DFT results

ordered Sn₀.₅Ge₀.₅Se [R3̄m] (+1.2% biaxial strain parallel to (0001)) was studied in DFT (PBE), where its atomic volume equals 25.5 Å^3/atom.

CuAu-I Al₀.₅In₀.₅As (-1.2% biaxial strain parallel to (001)) was studied in DFT (PBE), where its reciprocal of the direction-averaged inverse hole effective mass equals 0.126 mₑ, its strain energy equals 2.131 meV per atom and its average of the two in-plane principal stresses (tension taken as positive) equals -1.070 GPa.

ordered In₀.₅Ga₀.₅As₀.₅Sb₀.₅ [P3m1] was studied in DFT-LDA, where its atomic volume equals 27.8 Å^3/atom.

Ru₂B₃ [P6₃/mmc] (-1% biaxial strain parallel to (0001)) was studied in r2SCAN meta-GGA, where its DOS near E_F (about ±0.2 eV) equals 0.193 states/eV per atom, its strain energy equals 3.678 meV per atom and its average of the two in-plane principal stresses (tension taken as positive) equals -6.593 GPa.

TiSiC₂ [P6₃mc] ([11̄00] axis strained by -4.5%, remaining dimensions unchanged) was studied in GLLB-SC, where its CBM effective mass equals 0.49 mₑ.

Within MEAM (force field), CoFe₂Mn [C2/m] is found to have a bulk modulus K of 180 GPa.

InAl3As4 [R3m] (+1.6% biaxial strain in the (0001) plane) was studied in optB88-vdW, where its CBM effective mass equals 0.06 mₑ.

Y2GeSiO7 [Cm] was studied in MACE-MPA-0 (machine-learned potential), where its ΔE_f equals -3.08 eV per atom.

Within HSE06@PBE, a free-standing 2D crystal of arsenic triselenide (using the As₂S₃ cell parameters) is found to have a calculated minimum direct energy gap of 2.170 eV.

NiCoF₄ [Cmmm] was studied in mBJ, where its CBM effective mass equals 2.95 mₑ.

Ga₂CdSiO₆ [P3̄m1] was studied in PBE+D3(BJ), where its calculated minimum direct energy gap equals 0.393 eV.

Within r2SCAN meta-GGA, VTaLi₂O₆ [R3] (using the Li₂TaNbO₆ cell parameters) is found to have a calculated E_g of 2.67 eV.

Sn₂Cu₃Ag₃ [Pmm2] (-0.75% biaxial strain parallel to (001)) was studied in DFT (PBEsol), where its atomic volume equals 16.1 Å^3/atom.

Within PET-OMat-S (machine-learned potential), AlBiPAs [Cc] is found to have an arithmetic mean of the Voigt and Reuss shear moduli of 22.15 GPa, an E_VRH of 56.79 GPa, a ν_H of 0.282, a longitudinal sound speed in the polycrystalline material of 3.639 km s⁻¹, a shear sound speed (polycrystalline) of 2.005 km s⁻¹ and a Debye temperature derived from elastic moduli of 225.2 K.

Within DFT (PBEsol), cubic potassium hexafluorosilicate [Fm3̄m] is found to have an average high-frequency dielectric constant of 1.859, a directionally averaged long-wavelength refractive index of 1.363 and a n_e − n_o of 0.000. As measured, it has a refractive index of 1.3391 (I1_1 type, at 589 nm).

CrTaN₂ [P4/mmm] (+4.5% biaxial strain parallel to (001)) was studied in DFT (PBEsol), where its atomic volume equals 10.4 Å^3/atom.

Within r2SCAN+D3(BJ), ReMoW₂S₈ [P3m1] (under +4.5% shear between [11̄00] and [0001]) is found to have a DOS near E_F (about ±0.4 eV) of 0.278 states/eV per atom, a strain energy of 1.904 meV per atom and a shear stress σ_s of 0.686 GPa.

SnSi5 [P2/m] was studied in PET-OMAD-S (machine-learned potential), where its atomic volume equals 22.0 Å^3/atom.

niobium-tin [Pm3̄m] was studied in r2SCAN meta-GGA, where its atomic volume equals 18.7 Å^3/atom. In the lab, Nb3Sn (Pm-3n) shows a volume of 18.33 Å³/atom (diffraction).

Within DFT (PBEsol), Mn₂La₂I [P6̄m2] (under +1.5% shear between [11̄00] and [0001]) is found to have a mean distance to the closest neighbouring atom of 2.795 Å, a min. I–1NN distance of 3.385 Å and a maximum first-shell bond length around iodine of 3.444 Å.

Within WC, lanthanum oxychloride [P4/nmm] is found to have an atomic volume of 19.1 Å^3/atom. As measured, it has a volume of 19.47 Å³/atom (293 K, diffraction).

Within PBEsol0, Al5PAs2Sb2 [Cm] (on the lattice of Ga5PAs2Sb2) is found to have a calculated E_g of 2.22 eV.

ordered W₀.₂Mo₀.₈ [I4/m] (+1.5% biaxial strain parallel to (100)) was studied in PET-OMat-S (machine-learned potential), where its strain energy equals 9.476 meV per atom and its average of the two in-plane principal stresses (tension taken as positive) equals 6.250 GPa.

wurtzite GaN [P63mc] (+2% biaxial strain in the (0001) plane) was studied in PET-OMAD-S (machine-learned potential), where its strain energy equals 11.19 meV per atom and its average of the two in-plane principal stresses (tension taken as positive) equals 7.544 GPa.

Si₇C₃ [R3m] (-0.75% biaxial strain parallel to (0001)) was studied in BLYP, where its DOS near E_F (about ±0.2 eV) equals 0.153 states/eV per atom and its average of the two in-plane principal stresses (tension taken as positive) equals -1.519 GPa.

Within PET-OMat-S (machine-learned potential), Mo6TlTe8 [R-3] is found to have an elastic modulus C44 of 21.91 GPa, a ν_H of 0.257, a longitudinal sound speed in the polycrystalline material of 3.006 km s⁻¹, a shear sound speed (polycrystalline) of 1.718 km s⁻¹ and a Debye temperature derived from elastic moduli of 191.4 K.

Within DFT-LDA, NbHfCN [P3m1] (remark: doubtful: it includes the strain energy of another functional's geometry) is found to have a ΔE_f of -1.29 eV per atom.

Within DFT (PBEsol), MnPbSe₂ [I4₁/amd] is found to have a largest on-site spin moment of 4.370 μB.

Within MACE-MPA-0+D3(BJ) (machine-learned potential), WSSe [P-3m1] is found to have a bulk modulus K of 64 GPa.

Within PET-OMat-S (machine-learned potential), VNb₂Hf₂N₅ [I4/mmm] is found to have an elastic modulus C44 of 86.32 GPa, a ν_H of 0.298, a longitudinal sound speed in the polycrystalline material of 6.558 km s⁻¹, a shear sound speed (polycrystalline) of 3.517 km s⁻¹ and a Debye temperature derived from elastic moduli of 526.4 K.

Within SevenNet-0 (machine-learned potential), RuCoGeSi [Pmn2₁] is found to have an arithmetic mean of the Voigt and Reuss shear moduli of 49.58 GPa, an E_VRH of 134.3 GPa, a ν_H of 0.355, a longitudinal sound speed in the polycrystalline material of 5.237 km s⁻¹, a shear sound speed (polycrystalline) of 2.485 km s⁻¹ and a Debye temperature derived from elastic moduli of 349.7 K.

ZrSi5C3Ge3 [P3m1] was studied in DFT (PBEsol), where its ΔE_f equals 0.04 eV per atom.